As measured, CaFe3Ti4O12 (Im-3) has an ordered moment of 3.78 μB (for Fe, 1.5 K, neutron powder diffraction). Calculations on CaFe₃Ti₄O₁₂ in Im3̄, cubic with r2SCAN+U (remark: the magnetic order is undecided) yield a largest local moment of 3.42 μB, a spontaneous magnetization of 0.67 T and an energy by which FM order is favored over the best competing order of 0.0 meV per magnetic atom.
With r2SCAN, we obtain for Co3Pt2O7 in P-3c1 a largest local moment of 0.48 μB, a spontaneous magnetization of 0.27 T, an abs(P(EF)) of 82 % and an energy by which FM order is favored over the best competing order of 4 meV per magnetic atom.
Calculations on Co₃Ni₄ in I4/mmm, tetragonal with r2SCAN yield a largest local moment of 1.99 μB, a spontaneous magnetization of 1.30 T, an abs(P(EF)) of 68 % and an energy by which FM order is favored over the best competing order of 43 meV per magnetic atom.
Calculations on Cr₂SiBi in P4/nmm, tetragonal with r2SCAN+rVV10 yield a largest local moment of 3.24 μB, a spontaneous magnetization of 0.00 T, an abs(P(EF)) of 0.00 % and an energy by which FM order is favored over the best competing order of -97 meV per magnetic atom.
In the lab, Mn2O3 (Pbca) shows an ordered moment of 3.3 μB (for Mn, 2 K, neutron powder diffraction). With r2SCAN, we obtain for Mn2O3 in Pnma a largest local moment of 3.93 μB, a spontaneous magnetization of 0.00 T and an energy by which FM order is favored over the best competing order of -18.2 meV per magnetic atom.
Calculations on NiB₂O₄ in C2/c, monoclinic with r2SCAN+U yield a largest local moment of 1.71 μB, a spontaneous magnetization of 0.00 T and an energy by which FM order is favored over the best competing order of -3 meV per magnetic atom.
With r2SCAN+rVV10, we obtain for Gd₂PdAuSe₅ in P1̄, triclinic (remark: the magnetic order is undecided) a largest local moment of 7.01 μB, a spontaneous magnetization of 0.00 T, an abs(P(EF)) of 0.00 % and an energy by which FM order is favored over the best competing order of -3 meV per magnetic atom.
With r2SCAN, we obtain for HfMnNiZn₂Ge₄ in Pmm2, orthorhombic (remark: the magnetic order is undecided) a largest local moment of 3.49 μB, a spontaneous magnetization of 0.23 T, an abs(P(EF)) of 0.00 % and an energy by which FM order is favored over the best competing order of 0.0 meV per magnetic atom.
Calculations on ThMgFe₈B₂ in P6/mmm, hexagonal with r2SCAN yield a largest local moment of 2.79 μB, a spontaneous magnetization of 1.33 T, an abs(P(EF)) of 26 % and an energy by which FM order is favored over the best competing order of 41 meV per magnetic atom.
With PBEsol, we obtain for V7CrGa4N4 in P63mc a largest local moment of 0.67 μB, a spontaneous magnetization of 0.08 T, an abs(P(EF)) of 12 % and an energy by which FM order is favored over the best competing order of 5 meV per magnetic atom.
Calculations on Mn₄Al₃Si₅ in P4mm, tetragonal with r2SCAN yield a largest local moment of 2.28 μB, a spontaneous magnetization of 0.62 T, an abs(P(EF)) of 6 % and an energy by which FM order is favored over the best competing order of 4 meV per magnetic atom.
Calculations on YMn₂IrPd₂ in Pmmm, orthorhombic with r2SCAN yield a largest local moment of 3.95 μB, a spontaneous magnetization of 0.03 T, an abs(P(EF)) of 3 % and an energy by which FM order is favored over the best competing order of -215 meV per magnetic atom.
Calculations on V₂AlAs₃ in P6₃mc, hexagonal with r2SCAN+rVV10 yield a largest local moment of 2.14 μB, a spontaneous magnetization of 0.00 T, an abs(P(EF)) of 0.00 % and an energy by which FM order is favored over the best competing order of -63 meV per magnetic atom.
With r2SCAN, we obtain for Ba5CAs2 in P1 a largest local moment of 0.11 μB, a spontaneous magnetization of 0.00 T and an abs(P(EF)) of 0.00 %.
With r2SCAN, we obtain for MnHfN₂ in P3m1, trigonal a largest local moment of 3.62 μB, a spontaneous magnetization of 0.00 T and an energy by which FM order is favored over the best competing order of -333 meV per magnetic atom.
Calculations on TiV2O4 in P-3m1 with r2SCAN yield a largest local moment of 2.19 μB, a spontaneous magnetization of 0.00 T and an energy by which FM order is favored over the best competing order of -148 meV per magnetic atom.
Calculations on Mn₂CuBe₇Al₂ in R3̄m, rhombohedral with PBEsol yield a largest local moment of 0.74 μB, a spontaneous magnetization of 0.14 T, an abs(P(EF)) of 31 % and an energy by which FM order is favored over the best competing order of 7 meV per magnetic atom.
With r2SCAN, we obtain for NaCuCoSe₂ in P3m1, trigonal a largest local moment of 2.24 μB, a spontaneous magnetization of 0.00 T and an energy by which FM order is favored over the best competing order of -70 meV per magnetic atom.
Calculations on NiTeSe₅ in P1, triclinic with r2SCAN+rVV10 (remark: the magnetic order is undecided) yield a largest local moment of 0.60 μB, a spontaneous magnetization of 0.01 T, an abs(P(EF)) of 4 % and an energy by which FM order is favored over the best competing order of 0.0 meV per magnetic atom.
With r2SCAN, we obtain for Ca₃IrO₅ in P4/mmm, tetragonal a largest local moment of 1.01 μB, a spontaneous magnetization of 0.00 T, an abs(P(EF)) of 0.00 % and an energy by which FM order is favored over the best competing order of -55 meV per magnetic atom.
With HSE06, we obtain for Cu₂VO₅ in Pnnm, orthorhombic (remark: the magnetic order is undecided) a largest local moment of 0.76 μB and a spontaneous magnetization of 0.00 T.
Calculations on Cr₂Ru₂O₁₁ in Pmmn, orthorhombic with r2SCAN+U+rVV10 yield a largest local moment of 0.72 μB, a spontaneous magnetization of 0.00 T, an abs(P(EF)) of 0.00 % and an energy by which FM order is favored over the best competing order of -47 meV per magnetic atom.
Calculations on CoCr₃Te₆ in P3̄1m, trigonal with r2SCAN yield a largest local moment of 3.26 μB, a spontaneous magnetization of 0.43 T, an abs(P(EF)) of 80 % and an energy by which FM order is favored over the best competing order of 45 meV per magnetic atom.
With r2SCAN+U, we obtain for Ba₂FeCrO₅ in P6̄m2, hexagonal a largest local moment of 3.61 μB, a spontaneous magnetization of 0.00 T and an energy by which FM order is favored over the best competing order of -145 meV per magnetic atom.